Simulation summary

Crystal & Space group & System & Functional & Remark & Result & experiment \\
\hline
CuZn2GaS4 & I-42m & -1% uniaxial strain along [001] & PBE+rVV10L & - & hole mass (harmonic mean over directions) 0.423 m_e & - \\
rhombohedral ScB₂N₃ & R32, rhombohedral & - & LDA & doubtful: it includes the strain energy of another functional's geometry & formation energy -1.18 eV/atom & - \\
hexagonal YAlO₃ & P6₃/mmc, hexagonal & ε_biax = +3% in the (112̄0) plane & vdW-DF-C09 & - & energy relative to the unstrained cell 18.10 meV/atom; mean in-plane stress, positive in tension 8.181 GPa & - \\
tetragonal Sr₂TiSnO₆ & P4mm, tetragonal & ε_biax = +2.25% in the (001) plane & MACE-MPA-0 (machine-learned potential) & - & energy relative to the unstrained cell 11.83 meV/atom; mean in-plane stress, positive in tension 6.126 GPa & - \\
tetragonal ordered FeSe₀.₅Te₀.₅ & P4/nmm, tetragonal & +2% axial strain in the [110] direction & PBE+D3(BJ) & - & lattice constant a 3.582 Å; lattice constant c 11.85 Å; density 6.951 g/cm³; mean distance to the nearest neighbour 2.432 Å; shortest distance from Fe to its first shell of neighbours 2.389 Å; longest distance from Fe to its first shell of neighbours 2.561 Å & - \\
rhombohedral InAlAsSb & R3m, rhombohedral & - & LDA & - & formation energy -0.23 eV/atom & - \\
alpha-Zr & - & - & PBE & - & lowest optical phonon at the zone centre (negative if imaginary) 76.18 cm⁻¹ & - \\
trigonal ordered Na₀.₅Li₀.₅Se & P3m1, trigonal & - & PBEsol & - & formation energy -0.82 eV/atom & - \\
trigonal AlAsO₄ & P3₂21, trigonal & - & PBEsol & - & density 3.304 g/cm³; mean distance to the nearest neighbour 1.706 Å; lattice constant a 5.050 Å; lattice constant c 11.33 Å & density 3.25 g/cm³ (trigonal, 298 K), a = 5.028, c = 11.228 Å (diffraction) \\
orthorhombic Ba₂ZnBi₂ & Ibam, orthorhombic & - & HSE06@PBE & doubtful: the step to a band edge, which was taken from another method's bands, may not hold here & computed smallest direct gap 0.751 eV & - \\
hexagonal ordered W₀.₇₅Mo₀.₂₅S₂ & P6̄m2, hexagonal & +2.4% axial strain in the [0001] direction & B3LYP & - & computed smallest direct gap 2.522 eV & W0.75Mo0.25S2 (alloy, P63/mmc): optical gap 1.9 eV (1 layer, reflectance contrast at room temperature) \\
MgFeO2 & P4/mmm & - & PBE & - & density of states within about 0.2 eV of the Fermi level 0.445 states/eV per atom; mean Fermi velocity 3.856 10⁵ m/s; spin polarisation near the Fermi level -59.76 %; largest spin moment on one atom 2.698 μB & - \\